Calculated properties

formula & space group & experimental value & method & cell volume per atom [Å³ per atom] \\
\hline
OsGaAl & P4/nmm & - & r²SCAN+rVV10 & 14 \\
La2Ge2Br & I41/amd & - & r²SCAN+rVV10 & 29 \\
RbBaBi & P6$_3$/mmc & - & r²SCAN+rVV10 & 41 \\
Sc2TeSe & P-6m2 & - & optB86b-vdW & 23 \\
LiSn2Se3 & Cmcm & - & r²SCAN+rVV10 & 24 \\
PbSn$_2$GeS$_4$ & R3m & - & r2SCAN & 25 \\
Rb$_2$KTlCl$_4$ & R3m & - & r²SCAN+rVV10 & 28 \\
SnBrF & Aem2 & - & r2SCAN & 25 \\
NaTeO$_2$F & Pnma & - & r2SCAN & 15 \\
Ba$_3$ZrTi$_2$O$_9$ & Cm & - & r2SCAN & 13 \\
KSi$_2$N$_3$ & P2$_1$/c & - & HSE06 & 12 \\
RbNaNiF6 & F-43m & - & r²SCAN+U & 15 \\
CaBe$_2$Zn$_2$P$_3$ & R-3m & - & r2SCAN & 17 \\
HfTaPb5Te & Pmmn & - & r²SCAN+rVV10 & 28 \\
LuZrTcZn & P4mm & - & r²SCAN+rVV10 & 19 \\
KBF$_4$ & P-42$_1$c & KBF4 (Pnma): volume = 13.97 Å³/atom (diffraction) & r2SCAN & 14 \\
WSeBr$_4$ & P-1 & - & r²SCAN+rVV10 & 29 \\
GePN$_3$ & Cc & - & r2SCAN & 12 \\
La$_3$Si$_6$N$_{11}$ & P4bm & volume = 12.59 Å³/atom (293 K, diffraction) & r2SCAN & 13 \\
HgIn$_2$S$_2$ & P-3m1 & - & r²SCAN+rVV10 & 28 \\
InBP2O8 & I-4 & - & r2SCAN & 13 \\
Tl$_2$Sn & I4/mmm & - & r2SCAN & 30 \\
PbBr$_2$ & C2/m & PbBr2 (Pnma): volume = 30.34 Å³/atom (diffraction) & r²SCAN+rVV10 & 32 \\
CuZn2RhO4 & R-3m & - & r2SCAN & 12 \\
CuIn$_2$Si$_2$As$_5$ & P1 & - & HSE06 & 23 \\
LaBiSe & I4/mmm & - & r2SCAN & 30 \\
dolomite-type BaTi(BO$_3$)$_2$ & - & volume = 11.92 Å³/atom (diffraction) & HSE06 & 12 \\
ThSn$_2$O$_6$ & P-31m & - & r2SCAN & 14 \\
RbLu$_2$F$_7$ & Cmmm & - & r2SCAN & 15 \\
Sc$_2$Ge$_2$O$_7$ & I-42d & - & r2SCAN & 10 \\
Ba2In13BiTe2 & Cmcm & - & r2SCAN & 31 \\
Mg$_2$SnCl$_6$ & P-31m & - & r²SCAN+rVV10 & 25 \\